{"compound": "BaCaTi2O6", "space_group": "P4mm, no. 99", "system": "at the lattice parameters of BaSrTi2O6", "method": "DFT-PBE", "mean distance to the nearest neighbour [Å]": 2.046, "mean distance from the Ca site to its 12 nearest neighbours [Å]": 2.858}
{"compound": "YGe2SbTe5", "space_group": "P3m1, no. 156", "system": "-1.5% (0001) biaxial strain", "method": "rev-vdW-DF2", "volume [Å³ per atom]": 30}
{"compound": "TaNb2W4Al", "space_group": "P4/mmm, no. 123", "method": "DFT-PBEsol", "density of states within about 0.2 eV of the Fermi level [states/eV per atom]": 0.855}
{"compound": "Ba2TiPbO6", "space_group": "Amm2, no. 38", "method": "MACE-MPA-0+D3(BJ) (machine-learned potential)", "lowest optical phonon at the zone centre (negative if imaginary) [cm⁻¹]": 76.84}
{"compound": "Cd3InScO6", "space_group": "R3m, no. 160", "system": "at 10 GPa", "method": "DFT-PBEsol", "mean electron effective mass [electron masses]": 0.18}
{"compound": "B1 rubidium chloride", "method": "PBE+D3(BJ)", "remark": "without LO-TO splitting", "highest zone-center phonon frequency [cm⁻¹]": 116, "expt.": "RbCl (Fm-3m): highest zone-centre phonon = 118 cm⁻¹ (film, far-infrared transmission)"}
{"compound": "LuNbSe4", "space_group": "P-6m2, no. 187", "method": "PBE+D3(BJ)", "density [g/cm³]": 6.934, "mean distance to the nearest neighbour [Å]": 2.695, "lattice constant a [Å]": 3.528, "lattice constant c [Å]": 12.97, "mean distance from the Lu site to its 6 nearest neighbours [Å]": 2.769}
{"compound": "InGa5As6", "space_group": "P3m1, no. 156", "method": "MACE-MPA-0+D3(BJ) (machine-learned potential)", "volume [Å³ per atom]": 24}
{"compound": "ZnSe", "space_group": "P4/nmm", "system": "+3% biaxial strain in the (001) plane", "method": "PBE+D3(BJ)", "lowest optical phonon at the zone centre (negative if imaginary) [cm⁻¹]": 72.16}
{"compound": "Mg6S2Se3Te", "space_group": "P3m1, no. 156", "method": "HSE06@PBE", "computed smallest direct gap [eV]": 2.191}
{"compound": "orthorhombic ZnSnN2", "space_group": "Pna21", "method": "revPBE+D3(BJ)", "hole mass (harmonic mean over directions) [m_e]": 0.170}
{"compound": "Sc5FeN6", "space_group": "P-3m1, no. 164", "method": "AM05", "remark": "doubtful", "density of states within about 0.4 eV of the Fermi level [states/eV per atom]": 0.226, "spin polarisation near the Fermi level [%]": -76.55}
{"compound": "SnGaSbTe4", "system": "2D sheet", "method": "DFT-PBE", "remark": "doubtful", "work function [eV]": 5.0}
{"compound": "VWC2", "space_group": "P-6m2", "method": "PET-MAD-S 1.6 (machine-learned potential)", "lowest optical phonon at the zone centre (negative if imaginary) [cm⁻¹]": 221.3}
{"compound": "In5AlN3As3", "space_group": "Cm, no. 8", "method": "DFT-PBE", "volume [Å³ per atom]": 21}
{"compound": "Ca4HfN4", "space_group": "P-1, no. 2", "system": "-2% (100) biaxial strain", "method": "PBE0@PBE", "computed smallest direct gap [eV]": 3.091}